First-principles data

Compound; Space group; System; Theory; Cell volume per atom [Å³/atom]; experimental value
ordered LiCa2Zn0.5Cd0.5; R-3m, No. 166; -; PET-MAD-S 1.6 (machine-learned potential); 27.6; -
Pb3O2S; P-3m1, No. 164; -; MACE-MPA-0 (machine-learned potential); 20.8; -
γ'-molybdenum monocarbide; -; -; PBEsol; 10.2; -
ordered GaP0.5As0.5; P3m1, No. 156; -; PBEsol; 21.4; -
2H-WSe2; P63/mmc; +2% biaxial strain in the (0001) plane; rev-vdW-DF2; 21.6; unstrained WSe2 (P63/mmc): volume = 20.26 Å³/atom (diffraction)
Pt2SnSi; Pmc21; -; PET-OMAD-S (machine-learned potential); 17.4; -
rutile-type zinc difluoride; -; -; r2SCAN; 11.6; volume = 11.55 Å³/atom (diffraction)
MnFePd3Ni3; P-4m2, No. 115; ε_biax = -1% in the (001) plane; PET-OMat-S (machine-learned potential); 13.0; -
RhCuAl4; P4/mmm, No. 123; -; PBE; 16.8; -
antimony(III) telluride (Sb2Te3); R-3m, No. 166; ε_biax = -1% in the (0001) plane; r2SCAN+rVV10; 32.7; unstrained Sb2Te3 (R-3m): volume = 31.24 Å³/atom (diffraction)
EuIrAs; P213, No. 198; -; PBE+U; 23.4; -
CoSb6Te2; P-62m; at 4 GPa; MACE-MPA-0 (machine-learned potential); 25.1; -
Hf3VCN3; I4mm, No. 107; -; MACE-MPA-0 (machine-learned potential); 11.3; -
Cd4Zn2Se3Te3; Cm; -1.2% uniaxial strain along [010]; Stillinger-Weber (force field); 28.7; -
HfTaTiVSi8; Cm, No. 8; -1% [010] uniaxial strain; MACE-MPA-0 (machine-learned potential); 14.5; -
ordered ZnS0.5Se0.5; Cm, No. 8; ε_biax = +1% in the (100) plane; PBEsol; 21.0; -
ordered Hf0.75Zr0.25N; Pm-3m, No. 221; -; PBE; 11.8; -
IrNiSi; Amm2, No. 38; -; PBEsol; 12.6; -
HfCrN; Cmmm, No. 65; -; PBE; 12.5; -
Ge2SeTe; R-3m; -; SCAN; 24.1; -
ordered Ge0.9375Si0.0625; Pm, No. 6; -3% [010] uniaxial strain; Tersoff (force field); 22.1; -
Zr2TiMoS8; P2/m, No. 10; -; LDA; 18.6; -
NbSiO4; Cmmm; -; AM05; 9.7; -
AlB2N3; C2/m, No. 12; -; LDA; 10.0; -
WSeTe; P-3m1, No. 164; -; r2SCAN+D3(BJ); 22.9; -
ScInSiGeO7; C2, No. 5; ordered C2 structure with 0% unlike-atom pairs; r2SCAN; 12.3; -
Hf2ZrMoN4; P4mm; at 6 GPa; PBEsol; 10.9; -
ordered ZnS0.25Se0.375Te0.375; Pm, No. 6; ε_biax = -4.5% in the (001) plane; Stillinger-Weber (force field); 23.1; -
GaAlNAs; P3m1, No. 156; -; PET-OMAD-S (machine-learned potential); 16.5; -
Ti3Cu2Al; Pmmn, No. 59; -; r2SCAN; 14.9; -
YAl5N6; P2/m, No. 10; -; PBEsol; 9.4; -
silver bismuth selenide (AgBiSe2); I41/amd, No. 141; -; PET-OMat-S (machine-learned potential); 25.4; AgBiSe2 (R-3m): volume = 24.77 Å³/atom (diffraction)